First-principles data

Compound  Symmetry  System  Functional  Remark  Result  measured
ReNi2P3  P-6m2  -  r²SCAN  -  formation energy -0.4 eV per atom  -
BP with 10^18.63 beryllium dopant atoms per cubic centimetre, synthesized at 1100 °C with the anion share set to 1  -  -  Ours   (r2SCAN)  -  log10 of the holes per cm³ 18.40; acceptor level 0.0727 eV; log10 of the solubility per cm³ 18.22; supersaturation 0.141 eV  -
Y5In3  P63/mcm  NM calculation  r²SCAN  -  formation energy -0.5 eV per atom  -
Rh/Rh(100) at 630 K and 0.5 ML/s  -  -  GGA-PBE  -  terrace barrier 0.912 eV; descent barrier 1.21 eV  -
MeSiHCl2 at T = 300 °C  -  -  B3LYP-D3(BJ) saddle energies with OrbMol vibrations in transition-state theory and a hole-coating simulation  -  log10 of the exposure that coats the hole, in Pa·s 1.39  -
Pb(IO3)2  P-3  -  r2SCAN+rVV10  -  density 6.55 g/cm³; energy above competing phases 46 meV/atom; cohesive energy 3.19 eV/atom  Pb(IO3)2 (orthorhombic, Pbcn): density = 6.5 g/cm³ (298 K)
CrB-type YSi  -  -  r²SCAN  -  net magnetic moment 0.0 μB per atom  -
WS2 with 10^20 niobium dopant atoms per cubic centimetre, synthesized at 900 °C with the anion share set to 0.7  -  -  HSE06 defect energies in mass action  -  log10 of the holes per cm³ 19.02; supersaturation -0.397 eV  -
pyrochlore Sm2Hf2O7  -  -  HSE  4f levels left out  computed band gap 5.2 eV  -
PbAl2O4  Ama2  -  r²SCAN  -  density-of-states mass of the electrons 1.01 mₑ; electron mass in the lightest direction 0.97 mₑ; electron mass in the heaviest direction 1.13 mₑ; electrons' distance to the next band at their edge 0.89 eV; density-of-states mass of the holes 5.03 mₑ; hole mass in the lightest direction 1.56 mₑ  -
Ru2VSb  Fm-3m  -  r²SCAN  -  net magnetic moment 0.0 μB per atom  -
BaLa3Pr2Ni6  P21/m  (001) face  RPBE  -  adsorption energy of H by RPBE -0.54 eV  -
LaNCl  C2/m  -  HSE  -  computed band gap 1.2 eV  -
LiPaN2  Fm-3m  -  HSE  -  computed band gap 2.7 eV  -
Ba2IrPtGa2  P21/m  (101) face  r2SCAN+rVV10  -  work function 2.0 eV  -
LiTbCl4  I41/a  (001) surface  r2SCAN+rVV10  -  adsorption energy of CO by the try's functional -0.45 eV  -
NpOSe  P4/nmm  face: (0 0 1)  PET-OMat, on slabs that it relaxed and DFT didn't  -  mean surface energy of the equilibrium shape, from slabs that a learned potential alone relaxed 0.38 J/m²; share of the equilibrium shape on its main form of face, from slabs that a learned potential alone relaxed 67 %; flatness of the equilibrium shape, from slabs that a learned potential alone relaxed 4.06; elongation of the equilibrium shape, from slabs that a learned potential alone relaxed 1; sphericity of the equilibrium shape, from slabs that a learned potential alone relaxed 0.67; share of the equilibrium shape on {001}, from slabs that a learned potential alone relaxed 67 %  -
Si, doped with 10^20.62 cm⁻³ Zn, grown at 900 °C  -  -  Ours   (r2SCAN)  -  log10 of the holes per cm³ 18.86; supersaturation 0.863 eV  -
Li2PtO3  C2/m  -  r²SCAN  -  computed band gap 2.4 eV  band gap = 2.3 eV (UV-visible reflectance)
Ba3Y4O9  R3  (10-14) face  r²SCAN  -  surface energy 1.2 J/m²  -
ErNiGe3  Cmmm  -  r²SCAN  -  density 8.39 g/cm³; energy above competing phases -9 meV/atom; states at Fermi level 0.24 per eV per atom  -
layer of germanium 60 nm thick, doped with 2×10¹⁹ cm⁻³ gallium on a substrate with 1×10¹⁶ cm⁻³ arsenic and heat-treated at 750 °C for 0.3 s  -  -  r2SCAN solubilities by mass action, with pair-diffusion equations  -  active dopant at the surface 2.00 10¹⁹ cm⁻³  -
fourfold-coordinated F next to Si in HfO2 at Δμ(O) = −3 eV  -  -  VASP (PBEsol, Makov-Payne)  Fermi level 2 eV below the conduction edge  formation energy 1.26 eV  -
MgCuAu4Zn4  R-3m  -  r²SCAN  -  net magnetic moment 0.0 μB per atom  -